Formula, Symmetry, System, Theory, Remark, Result, measured
Hf3Rh2CuGaAl2, "Cm, #8", "tin-for-aluminum substitution (Sn(Al)), on 1 of 6 sublattice sites", GAM, doubtful: it includes the strain energy of another functional's geometry, ΔE_sub 0.21 eV, -
Ti3MnFe2, "P4/mmm, #123", "neutral manganese-on-iron antisite defect (Mn(Fe)), 24-atom supercell, elemental reference states", MACE-MPA-0 (machine-learned potential), -, defect formation enthalpy ΔHf 0.34 eV, -
trivanadium heptoxide (V3O7), "Pmmn, #59", -, HSE06+D3(BJ), doubtful, computed widest gap in the density of states around EF 1.886 eV, -
triclinic CuWO4, P-1, "(110) surface, 3.4 Å film", PBEsol+DMFT, not the ground state, largest persistent d-electron local moment in the paramagnet 0.840 μB; largest instantaneous d-shell magnetic moment 0.938 μB, -
Cu9CoSb2, "P-3m1, #164", -, r2SCAN meta-GGA, -, volume per atom 13.5 Å3/atom, -
lithium hexafluorozirconate (Li2ZrF6), "P-31m, #162", "(10-11) surface plane, 6.3-Å-thick slab", HSE06 hybrid DFT, -, average distance from each atom to its closest neighbor 1.894 Å; distance between the top and bottom atomic planes of the slab 7.002 Å; shortest interatomic contact 1.840 Å, -
Ca3PdIn3Sn2, P-62m, "(10-10) surface, 6.5 Å film", HSE06 hybrid DFT, -, computed band gap 0.00 eV, -
La2PtAl, "R3m, #160", -, r2SCAN meta-GGA, -, a-axis lattice constant 4.574 Å; c-axis length 16.93 Å; calculated density 8.118 g/cm3; average distance from each atom to its closest neighbor 2.874 Å; shortest interatomic contact 2.651 Å, -
Zr4NiAg, "P4/mcc, #124", -, PET-OMat-S (machine-learned potential), without LO-TO splitting, maximum zone-center phonon frequency (no LO-TO splitting) 243 1/cm, -
Ca6Pd5, "C2/m, #12", -, HSE06 hybrid DFT, -, density of states within about 0.4 eV of the Fermi energy 0.331 states/eV per atom, -
Ir5RhPt2Al8, Fmmm, -, r2SCAN meta-GGA, -, calculated density 12.68 g/cm3; average distance from each atom to its closest neighbor 2.595 Å; average nearest-neighbor distance around Rh (CN = 14) 2.780 Å; average nearest-neighbor distance around Ir (CN = 14) 2.787 Å, -
gadolinium pyrogermanate (Gd2Ge2O7), "C2/m, #12", "(110) surface plane, 11.1-Å-thick slab", DFT (PBEsol), -, EA 3.20 eV, -
Fe2Pd4Ni5, "C2/m, #12", -, PBEsol+DMFT, -, computed band gap 0.00 eV, -
Nb3MoCo8, "Cm, #8", "neutral niobium-on-cobalt antisite defect (Nb(Co)) (site 6 of 6), 36-atom supercell, elemental reference states", HSE06 hybrid DFT, doubtful: it includes the strain energy of another functional's geometry, defect formation enthalpy ΔHf -0.92 eV, -
SrSn5Te6, "C2/m, #12", "aluminum-for-tin substitution (Al(Sn)) (site 3 of 3), on 1 of 15 sublattice sites", SevenNet-0 (machine-learned potential), -, ΔE_sub 0.28 eV, -
rhodium sesquisulfide (Rh2S3), "Pbcn, #60", "(010) surface plane, 11.9-Å-thick slab", DFT (PBEsol), -, surface energy σ 1.29 J m⁻², -
GdZnAsO(100) surface, "P4/nmm, #129", 7.9-Å-thick slab, HSE06 hybrid DFT, -, EA 2.46 eV, -
Cu3Nb2O8, "P-1, #2", -, HSE06 hybrid DFT, not the ground state, a-axis lattice constant 5.188 Å; b-axis lattice constant 5.453 Å; c-axis length 6.085 Å; calculated density 5.544 g/cm3; average distance from each atom to its closest neighbor 1.895 Å; average nearest-neighbor distance around Nb (CN = 6) 2.012 Å, "a = 5.186, b = 5.487, c = 6.018 Å (triclinic, 300 K, neutron powder diffraction, on the paper's own axes)"
Sr2NiF6, "P-3m1, #164", -, DFT (PBEsol), -, E_f -3.12 eV per atom, -
lead sesquioxide (Pb2O3), "P2_1/c, #14", "(001) surface plane, 7.2-Å-thick slab", r2SCAN+rVV10, -, EA 4.43 eV, -
cadmium sulphide (CdS), "R3m, #160", "phosphorus-for-sulfur substitution (P(S)) (site 3 of 3), on 1 of 12 sublattice sites", r2SCAN meta-GGA, -, a-axis lattice constant 4.143 Å; c-axis length 30.77 Å; average distance from the dopant site to its 4 nearest neighbors 2.525 Å; relative change in volume per atom 0.076 %, -
CsAuCdTe2, "C2/m, #12", "antimony-for-tellurium substitution (Sb(Te)), on 1 of 12 sublattice sites", DFT (PBEsol), -, a-axis lattice constant 6.969 Å; b-axis lattice constant 14.20 Å; c-axis length 7.087 Å; average distance from the dopant site to its 3 nearest neighbors 2.729 Å; relative change in volume per atom -0.677 %, -
RhPd3, "I4/mmm, #139", -, PET-OMat-S (machine-learned potential), -, E_f 0.06 eV per atom, -
Sr2CuP2O8, "C2/m, #12", "neutral oxygen self-interstitial (O(i)), 26-atom supercell, elemental reference states", r2SCAN meta-GGA, not the ground state, defect formation enthalpy ΔHf 1.74 eV, -
Re2SSeTe2, P-1, -, rVV10, without LO-TO splitting, maximum zone-center phonon frequency (no LO-TO splitting) 399 1/cm, -
VCr2AlB4, "Pmmm, #47", "iron-for-chromium substitution (Fe(Cr)), on 1 of 8 sublattice sites", HISS, -, density of states within about 0.4 eV of the Fermi energy 0.209 states/eV per atom, -
Ta4CrMo5C4N6, "Cm, #8", middle dopant–dopant configuration, r2SCAN meta-GGA, -, shortest Cr···Cr pair distance d_min 4.049 Å, -
BaIrGa2(10-10) surface, "P6_3/mmc, #194", 7.4-Å-thick slab, r2SCAN meta-GGA, -, average distance from each atom to its closest neighbor 2.661 Å; distance between the top and bottom atomic planes of the slab 6.017 Å; shortest interatomic contact 2.434 Å, -
CrFe5Ni6, "C2/m, #12", "neutral nickel-on-iron antisite defect (Ni(Fe)) (next to 4 Fe and 8 Ni), 24-atom supercell, elemental reference states", DFT (PBEsol), doubtful, defect formation enthalpy ΔHf 0.06 eV, -
YAu2Si2, I4/mmm, "Sn substituting for Si, 1 in 10", DFT (PBEsol), -, density of states within about 0.4 eV of the Fermi energy 0.245 states/eV per atom, -
TiNbWAl(110) surface, "F-43m, #216", 11.2-Å-thick slab, r2SCAN+SOC, -, surface energy σ 2.33 J m⁻², -
Cd5ZnS4Te2, "P3m1, #156", "selenium-for-tellurium substitution (Se(Te)) (site 2 of 2), on 1 of 8 sublattice sites", SevenNet-l3i5 (machine-learned potential), -, ΔE_sub -0.55 eV, -